## elpasolite Rb2NaAlF6 (#225)
MACE-MPA-0 (machine-learned potential) results
cell volume per atom: 15.0 Å³ per atom

## Cs2Cd2SPo2 (C2/m), +3% uniaxial strain along [001]
r2SCAN results
cell volume per atom: 40.5 Å³ per atom

## La4Ni3O8 (I4/mmm)
HSE06 results
cell volume per atom: 13.6 Å³ per atom
measured: volume 13.72 Å³/atom (diffraction)

## WPtCd (#129), (001)-plane biaxial strain: -3%
r2SCAN results
cell volume per atom: 16.3 Å³ per atom

## rhombohedral LaAlO3 (#167), ε_[0001] = +0.8%, uniaxial
MS1 results
cell volume per atom: 11.0 Å³ per atom
measured: unstrained LaAlO3 (R-3c): volume 11.05 Å³/atom (diffraction)

## LaSc3S4 (#221), (001)-plane biaxial strain: -1.5%
HSE06 results
cell volume per atom: 19.3 Å³ per atom

## Sr2LuAsO6 (#225)
r2SCAN results
cell volume per atom: 12.6 Å³ per atom

## Ga2AsBi (#160)
OFR2 results
cell volume per atom: 26.6 Å³ per atom

## ScCuPtSn (#216)
rev-vdW-DF2 results
cell volume per atom: 17.5 Å³ per atom

## LiCa2PSe (P4/mmm), -1.5% biaxial strain in the (001) plane
LAK results
cell volume per atom: 25.8 Å³ per atom

## ZrSc2Al9 (P-3m1)
r2SCAN results
cell volume per atom: 17.0 Å³ per atom

## LiSnBi (#166)
PBEsol results
cell volume per atom: 27.1 Å³ per atom

## CuAuIn2S4 (#82)
PET-MAD-S 1.6 (machine-learned potential) results
cell volume per atom: 22.6 Å³ per atom

## Ti3IrAgIn3 (#174)
PBEsol results
cell volume per atom: 18.0 Å³ per atom

## BaSrLa4Cd2O10 (#97)
SevenNet-l3i5+D3(BJ) (machine-learned potential) results
cell volume per atom: 16.1 Å³ per atom

## NbIrPb (#216)
optB88-vdW results
cell volume per atom: 21.5 Å³ per atom

## CaLiZrIn (#216)
HSE06 results
cell volume per atom: 23.9 Å³ per atom

## FrCuS (#63)
PET-MAD-S 1.6+D3(BJ) (machine-learned potential) results
cell volume per atom: 34.6 Å³ per atom

## ordered Sn0.5Ge0.5 (#51), P = 2 GPa
PET-OMat-S (machine-learned potential) results
cell volume per atom: 28.9 Å³ per atom

## CdMgSSe (R3m)
LDA results
cell volume per atom: 24.6 Å³ per atom

## RuNi3Si8 (#221), (001)-plane biaxial strain: +0.8%
GFN1-xTB (tight binding) results
cell volume per atom: 15.2 Å³ per atom

## α-V2O5, (100)-plane biaxial strain: +3%
r2SCAN results
cell volume per atom: 13.3 Å³ per atom
measured: unstrained V2O5 (Pmmn): volume 12.65 Å³/atom (diffraction)

## ScVO2Br2 (#25)
rVV10 results
cell volume per atom: 19.3 Å³ per atom

## B3 MgTe
SCAN results
cell volume per atom: 33.6 Å³ per atom
measured: MgTe (P63mc): volume 33.00 Å³/atom (diffraction)

## tetragonal CsAgCl2
rev-vdW-DF2 results
cell volume per atom: 31.3 Å³ per atom
measured: CsAgCl2 (Cmcm): volume 29.84 Å³/atom (diffraction)

## Ba2IrZnN (#123)
HISS results
cell volume per atom: 25.3 Å³ per atom

## KRbLaYTe2S2 (#10)
r2SCAN+rVV10 results
cell volume per atom: 33.4 Å³ per atom

## Ca4Ta2O9 (#176)
r2SCANh+SOC results
cell volume per atom: 13.8 Å³ per atom

## Ca2CdI5Br (Cm)
rVV10 results
cell volume per atom: 37.9 Å³ per atom

## NbP2 (#12), (001)-plane biaxial strain: -1%
r2SCAN results
cell volume per atom: 15.9 Å³ per atom

## B2 FeSi
HSE06 results
cell volume per atom: 10.0 Å³ per atom

## Sc2PN (#123), P = 3 GPa
rVV10 results
cell volume per atom: 15.1 Å³ per atom